| Crystal | Symmetry | System | Theory | Remark | Result | observed |
|---|---|---|---|---|---|---|
| rhombohedral PdCo | R-3m | - | DFT (r2SCAN) | - | density of states within about 0.2 eV of the Fermi level 1.019 states/eV per atom; mean Fermi velocity 3.880 10⁵ m/s; spin polarisation near the Fermi level -74.79 %; largest spin moment on one atom 2.077 μB | PdCo (alloy, Fm-3m): ordered moment 2 μB (for Co, neutron diffuse scattering) |
| CaY2CrO6 | R-3 | -2% biaxial strain in the (0001) plane | BLYP | - | density of states within about 0.2 eV of the Fermi level 0.563 states/eV per atom; spin polarisation near the Fermi level 100 %; largest spin moment on one atom 1.867 μB | - |
| tetragonal PbNiPd | P4/nmm | - | WC | - | density of states within about 0.2 eV of the Fermi level 0.576 states/eV per atom | - |
| vanadium disulfide | - | ultrathin sheet, uniaxially strained by +1.5% along a shortest lattice vector, transverse dimensions unchanged | DFT (PBEsol) | - | density of states within about 0.2 eV of the Fermi level 0.523 states/eV per atom; spin polarisation near the Fermi level -15.98 %; largest spin moment on one atom 0.713 μB; energy relative to the unstrained cell 1.677 meV/atom; uniaxial stress, positive in tension 1.480 N/m | - |
| tetragonal rubidium triiodide | I4/mmm | - | AM05 | doubtful | density of states within about 0.2 eV of the Fermi level 0.737 states/eV per atom | - |
| BaAl4Si3 | P4/mmm | - | DFT (PBE) | - | density of states within about 0.2 eV of the Fermi level 0.388 states/eV per atom | - |
| HfNi2Si2 | I4/mmm | - | PW91 | - | density of states within about 0.2 eV of the Fermi level 0.520 states/eV per atom | - |
| Cu2Al3 | P-3m1 | -0.8% biaxial strain in the (0001) plane | DFT (PBE) | - | density of states within about 0.2 eV of the Fermi level 0.261 states/eV per atom; energy relative to the unstrained cell 1.487 meV/atom; mean in-plane stress, positive in tension -1.995 GPa | - |
| hexagonal Ni6BSi2 | P-62m | ε_biax = +1% in the (0001) plane | PBE+D2 | - | density of states within about 0.2 eV of the Fermi level 0.469 states/eV per atom | - |
| orthorhombic Co2Fe3 | Fmmm | ε_biax = +2.25% in the (001) plane | DFT (PBEsol) | doubtful | density of states within about 0.2 eV of the Fermi level 1.129 states/eV per atom; energy relative to the unstrained cell 10.62 meV/atom | - |
| hexagonal Ti6BSi2 | P-62m | ε_biax = +0.8% in the (0001) plane | DFT (r2SCAN) | - | density of states within about 0.2 eV of the Fermi level 0.564 states/eV per atom; energy relative to the unstrained cell 1.788 meV/atom; mean in-plane stress, positive in tension 2.466 GPa | - |
| InBPSb | Pmm2 | - | DFT (r2SCAN) | - | density of states within about 0.2 eV of the Fermi level 0.427 states/eV per atom; mean Fermi velocity 6.927 10⁵ m/s | - |
| orthorhombic Ti3HfCN3 | Amm2 | - | rVV10 | - | density of states within about 0.2 eV of the Fermi level 0.345 states/eV per atom | - |
| hexagonal InAuO2 | P6_3/mmc | - | PBEsol+D3(BJ) | doubtful | density of states within about 0.2 eV of the Fermi level 0.064 states/eV per atom | - |
| V3Se4 | C2/m | +1% biaxial strain in the (001) plane | DFT (PBE) | - | density of states within about 0.2 eV of the Fermi level 0.434 states/eV per atom; spin polarisation near the Fermi level 23.16 %; largest spin moment on one atom 2.291 μB | - |
| hexagonal GaLuGe | P-6m2 | constrained to the NdGaGe lattice | DFT (PBEsol) | - | density of states within about 0.2 eV of the Fermi level 0.483 states/eV per atom; mean Fermi velocity 6.061 10⁵ m/s | - |
| CoAgCu2 | P2 | - | PW91 | - | density of states within about 0.2 eV of the Fermi level 0.832 states/eV per atom; spin polarisation near the Fermi level -60.36 %; largest spin moment on one atom 1.495 μB | - |
| rhombohedral NbTiCGe | R3m | - | MS2 | - | density of states within about 0.2 eV of the Fermi level 0.557 states/eV per atom; mean Fermi velocity 4.428 10⁵ m/s | - |
| B2 rhodium aluminide | Pm-3m | - | DFT (r2SCAN) | - | density of states within about 0.2 eV of the Fermi level 0.235 states/eV per atom; mean Fermi velocity 6.135 10⁵ m/s; Drude plasma energy (mean over directions) 4.962 eV; resistivity times mean free path, ρλ (mean over directions) 17.50 10⁻¹⁶ Ω m² | - |
| orthorhombic MnCrEu2Sb4 | Imm2 | - | DFT (PBEsol) | doubtful | density of states within about 0.2 eV of the Fermi level 0.983 states/eV per atom; spin polarisation near the Fermi level 3.06 % | - |
| orthorhombic CoIrRuTa | Pmmm | -1.6% [100] uniaxial strain | DFT-LDA | - | density of states within about 0.2 eV of the Fermi level 0.878 states/eV per atom; mean Fermi velocity 3.916 10⁵ m/s; energy relative to the unstrained cell 2.738 meV/atom; uniaxial stress, positive in tension -4.032 GPa | - |
| monoclinic SnGe2 | C2/m | ε_biax = +1% in the (001) plane | DFT (PBEsol) | - | density of states within about 0.2 eV of the Fermi level 0.055 states/eV per atom; energy relative to the unstrained cell 1.640 meV/atom; mean in-plane stress, positive in tension 1.040 GPa | - |
| Ti2N | P-3m1 | on the lattice of Ti2O | DFT (PBEsol) | - | density of states within about 0.2 eV of the Fermi level 1.060 states/eV per atom; mean Fermi velocity 2.130 10⁵ m/s; Drude plasma energy (mean over directions) 3.997 eV; Drude plasma energy (in the basal plane) 3.850 eV; Drude plasma energy (along c) 4.275 eV; resistivity times mean free path, ρλ (mean over directions) 7.621 10⁻¹⁶ Ω m² | - |
| orthorhombic SnSi3CGe3 | Pmm2 | - | DFT (PBE) | - | density of states within about 0.2 eV of the Fermi level 0.189 states/eV per atom | - |